Within hybrid DFT (HSE06), the indium gold antimonide InAuSb2 (P-4m2) is found to have a cell volume per atom of 31.6 Å³ per atom.
NbMoV4 intermetallic (I-4m2) was studied in MS-PBEl, where its cell volume per atom equals 14.7 Å³ per atom.
the sodium iridium telluride NaIrTe2 (P6_3/mmc) (+1.5% biaxial strain in the (0001) plane) was studied in DFT (LDA), where its cell volume per atom equals 25.3 Å³ per atom.
Within r²SCAN+rVV10, Ni2Li intermetallic (P-3m1) is found to have a cell volume per atom of 10.9 Å³ per atom.
Within hybrid DFT (HSE06), YTiN2 (R-3m) is found to have a cell volume per atom of 11.5 Å³ per atom.
Within vdW-DF-cx, ordered ZrSe1.5Te0.5 (P3m1) is found to have a cell volume per atom of 25.6 Å³ per atom.
GdIr2Si2 (I4/mmm) (-1% biaxial strain in the (001) plane) was studied in hybrid DFT (HSE06), where its cell volume per atom equals 16.2 Å³ per atom.
In3PAsSb (C222) was studied in PET-OMat-S (machine-learned potential), where its cell volume per atom equals 30.7 Å³ per atom.
Within r²SCAN+D3(BJ)-ATM, ScPdCuGe2 (I-4m2) (-2.4% biaxial strain in the (001) plane) is found to have a cell volume per atom of 15.8 Å³ per atom.
the vanadium boride VB2 (R-3m) was studied in DFT (r2SCAN), where its cell volume per atom equals 8.3 Å³ per atom. Experimentally, VB2 (P6/mmm) has a volume of 7.82 Å³/atom (diffraction).
Within hybrid DFT (HSE06), CdHg4S3Te2 (Cm) is found to have a cell volume per atom of 29.4 Å³ per atom.
Within DFT (PBEsol), BaCaZnBi2 intermetallic (Cmc2_1) (+1% biaxial strain in the (001) plane) is found to have a cell volume per atom of 32.4 Å³ per atom.
the strontium cadmium oxide Sr2CdO3 (Immm) was studied in DFT (r2SCAN), where its cell volume per atom equals 15.7 Å³ per atom.
Within PET-OMAD-S+D3(BJ) (machine-learned potential), Ca2CdSbBi (Cmc2_1) is found to have a cell volume per atom of 27.4 Å³ per atom.
Within GFN1-xTB (tight binding), MoSi4C5 (P3m1) is found to have a cell volume per atom of 11.9 Å³ per atom.
the aluminum gallium phosphide Al2GaP3 (R3) was studied in GFN1-xTB (tight binding), where its cell volume per atom equals 21.7 Å³ per atom.
Within DFT (r2SCAN), rhombohedral LaFeO3 (-1.2% biaxial strain in the (0001) plane) is found to have a cell volume per atom of 12.0 Å³ per atom. Measurements on unstrained LaFeO3 (Pnma) find a volume of 12.11 Å³/atom (diffraction).
ordered Ge0.5Si0.5O2 (Cmmm) (+0.8% biaxial strain in the (010) plane) was studied in MACE-MPA-0 (machine-learned potential), where its cell volume per atom equals 9.0 Å³ per atom.
ordered Sn0.25Si0.125Ge0.625 (Cm) was studied in DFT (r2SCAN), where its cell volume per atom equals 25.3 Å³ per atom.
Within hybrid DFT (HSE06), the magnesium lanthanum ruthenium germanide MgLaRu2Ge2 (P4mm) is found to have a cell volume per atom of 19.8 Å³ per atom.
Within DFT (r2SCAN), reidite (ZrSiO4) (I4_1/a) is found to have a cell volume per atom of 9.9 Å³ per atom. When ZrSiO4 (I41/a) is measured, the volume is 9.81 Å³/atom (diffraction).
the silver indium sulfide AgInS2 (Pmn2_1) was studied in HISS, where its cell volume per atom equals 24.9 Å³ per atom. Experimentally, AgInS2 (R-3m) has a volume of 19.76 Å³/atom (diffraction).
the cadmium zinc telluride Cd2ZnTe3 (P3m1) (-0.5% biaxial strain in the (0001) plane) was studied in AM05, where its cell volume per atom equals 32.3 Å³ per atom.
Within vdW-DF-cx, the hafnium aluminum carbide HfAlC2 (P4/mmm) (-2.4% uniaxial strain along [001]) is found to have a cell volume per atom of 11.2 Å³ per atom.